First-principles data

- CaGe (Cmcm): r²SCAN volumetric mass density 3.799 g/cm3, ⟨d_NN⟩ 2.845 angstrom, unit cell dimension a 4.558 angstrom, b 10.76 angstrom, lattice constant c 4.017 angstrom, average Ge-site bond length (2 nearest neighbors) 2.584 angstrom [lab value: a = 4.57, b = 10.832, c = 3.998 Å (single crystal, 200 K, single-crystal X-ray diffraction, on the paper's own axes)]